Calculations on a neutral H interstitial defect in La₅GeSe₄ in I4/m, No. 87 (pure-element reservoirs, 30-atom supercell) with HSE06 (remark: doubtful: it includes the strain energy of another functional's geometry) yield an energy of formation of -0.01 eV.

As measured, Sb2S2Se (alloy, Pnma) has a band gap of 1.42 eV (film, optical transmission). Calculations on a neutral vacant S site (2-fold site) in Sb₂S₂Se in C2/m, No. 12 (calculated in a cell of 30 atoms) with r2SCAN+D3(BJ) yield a calculated largest E_g near the Fermi energy of 0.481 eV and a calculated E_LUMO − E_HOMO of 0.305 eV.

Calculations on a sheet of YAsS4 in P-1 (1 layer) with HSE06+D3 yield an EA of 4.56 eV.

Calculations on Pt₂HfMgSr in I4̄m2, No. 119 with LDA (remark: doubtful: it includes the strain energy of another functional's geometry) yield a formation energy from the elements of -0.80 eV atom⁻¹.

With r²SCAN, we obtain for the AgYCaS₃(100) surface in P2₁/m, No. 11 (film thickness 7.3 Å) a surface formation energy of 0.93 J m-2.

With LAK, we obtain for Bi₂GaZr₆ in P6̄2m, No. 189 (remark: doubtful: it includes the strain energy of another functional's geometry) a formation energy from the elements of -0.42 eV atom⁻¹.

Calculations on the Al₂Pt₃La(110) surface in Cmcm, No. 63 (film thickness 6.3 Å) with PBEsol yield a surface formation energy of 1.63 J m-2.

Calculations on an Al dopant on a Pb site in PbGeI₄ in C2/m, No. 12 (25% Al substitution) with r2SCAN+rVV10 yield an a-axis length of 14.23 angstrom, a b-axis length of 4.334 angstrom, a lattice parameter c of 7.550 angstrom, an average bond length at the dopant site (6 nearest neighbors) of 2.961 angstrom and a relative change in volume per atom of -2.368 %.

Calculations on Ru substituting for Se (site 3 of 3) in HfSe3 in P21/m (1 in 24) with r2SCAN+rVV10 (remark: doubtful) yield an energy of substitution of 4.17 eV.

Calculations on the Co₂Ir₂Ru(101̄1) surface in R3̄m, No. 166 (film thickness 9.1 Å) with SevenNet-0 (machine-learned potential) yield a surface formation energy of 2.58 J m-2.

With LDA, we obtain for AlNiPdHf in P6̄m2, No. 187 a DOS near E_F (about ±0.4 eV) of 0.563 states/eV per atom.

Calculations on BiCuO₂ in C2/m, No. 12 with HSE06 yield a formation energy from the elements of -0.84 eV atom⁻¹.

Calculations on the (11-20) surface of MgLu2TiO6 in R-3 (10.9 Å film) with HSE06 yield an average nearest-neighbour interatomic distance of 1.985 angstrom, a separation of the film's two opposite outermost atomic planes of 9.925 angstrom and a shortest interatomic distance d_min of 1.820 angstrom.

With PBEsol, we obtain for the AlIn₄As₂Sb₃(100) surface in Imm2, No. 44 (film thickness 8.9 Å) a surface formation energy of 0.48 J m-2.

Calculations on La₈As₄SbP₃ in I4/mmm, No. 139 with PET-MAD-S 1.6 (machine-learned potential) yield a formation energy from the elements of -1.77 eV atom⁻¹.

Calculations on NbTaSc₂O₈ in P2, No. 3 with PBEsol yield a calculated largest E_g near the Fermi energy of 3.695 eV and a calculated E_LUMO − E_HOMO of 3.695 eV.

With HSEsol, we obtain for the (100) surface of YCo2Ge2 in P4/nmm (6.0 Å film) (remark: doubtful: it includes the strain energy of another functional's geometry) a surface formation energy of 1.84 J m-2.

With r²SCAN, we obtain for the TiZrGeSi₃(100) surface in C2, No. 5 (film thickness 6.5 Å) a work function φ of 4.13 eV.

Calculations on Nb₂Hf₂C₃ in P1̄, No. 2 with PBEsol yield a DOS near E_F (about ±0.4 eV) of 0.320 states/eV per atom.

With PBEsol, we obtain for Al₂AuZr₂ in P4/mbm, No. 127 a DOS near E_F (about ±0.2 eV) of 0.365 states/eV per atom, a Hill shear modulus of 82.67 GPa, a Young's modulus (Voigt–Reuss–Hill average) of 203.8 GPa, an elastic stiffness constant C11 of 223.2 GPa, an elastic stiffness constant C12 of 97.32 GPa and an elastic stiffness constant C13 of 81.11 GPa.

Calculations on a neutral vacant Mn site in MnCl₄ in C2/c, No. 15 (calculated in a cell of 30 atoms) with rVV10 yield a total spin moment m_s of the cell of 13 μ_B and a maximum local spin moment of 2.582 μ_B.

With HISS, we obtain for Mo₂Si in I4/mcm, No. 140 a DOS near E_F (about ±0.4 eV) of 0.535 states/eV per atom.

Calculations on Ga₄Ag₂PdBa in R3̄m, No. 166 with PBEsol+DMFT yield a highest long-lived on-site d-electron moment in the paramagnetic (PM) phase of 0.000 μ_B, a largest instantaneous d-shell moment m_inst of 0.714 μ_B and a quasiparticle mass enhancement of 1.002.

Calculations on GaIn₈Si in P1, No. 1 with PBEsol yield a mean Si–neighbor distance (12 nearest neighbors) of 3.263 angstrom.